Calculated properties

- ordered Mg0.5Hg0.5Se0.5Te0.5 (R3m): PBEsol density 5.878 g/cm³, mean distance to the nearest neighbour 2.677 Å, lattice constant a 4.436 Å, lattice constant c 21.45 Å, mean distance from the Mg site to its 4 nearest neighbours 2.676 Å
- ZnSe, -1.5% isotropic strain within the (001) plane: PBEsol density 5.417 g/cm³, mean distance to the nearest neighbour 2.432 Å, shortest distance from Se to its first shell of neighbours 2.432 Å, longest distance from Se to its first shell of neighbours 2.432 Å, strain normal to the (001) plane 1.795 % [measured: unstrained ZnSe (cubic, F-43m): density = 5.262 g/cm³ (single crystal, 298 K)]
- NbZrRuC (P-6m2): r2SCAN density 8.444 g/cm³, mean distance to the nearest neighbour 2.364 Å, lattice constant a 3.145 Å, lattice constant c 13.65 Å, mean distance from the Zr site to its 3 nearest neighbours 2.302 Å
- TiNbMoC2 (R3m): PBEsol density 7.274 g/cm³, mean distance to the nearest neighbour 2.117 Å, lattice constant a 3.086 Å, lattice constant c 21.65 Å, mean distance from the Ti site to its 3 nearest neighbours 2.106 Å
- alpha-AgGaO2: PBEsol density 7.293 g/cm³, mean distance to the nearest neighbour 2.018 Å, lattice constant a 2.988 Å, lattice constant c 18.52 Å, mean distance from the Ag site to its 2 nearest neighbours 2.078 Å [measured: a = 2.989, c = 18.523 Å (3-layer polytype, powder XRD)]
- face-centered cubic Sr: PBEsol density 2.806 g/cm³, mean distance to the nearest neighbour 4.186 Å, lattice constant a 5.919 Å, mean distance from the Sr site to its 12 nearest neighbours 4.186 Å [measured: density = 2600 kg/m³ (α, fcc, 293 K), a = 6.08 Å (fcc, 298 K)]
- Co2ZrSi2 (I4/mmm): PBEsol density 6.698 g/cm³, mean distance to the nearest neighbour 2.350 Å, lattice constant a 3.705 Å, lattice constant c 9.584 Å, mean distance from the Zr site to its 16 nearest neighbours 2.949 Å
- ordered Hf0.5Ti0.5Si (P4/mmm): PBEsol density 6.741 g/cm³, mean distance to the nearest neighbour 2.590 Å, lattice constant a 3.665 Å, lattice constant c 5.180 Å, mean distance from the Si site to its 6 nearest neighbours 2.591 Å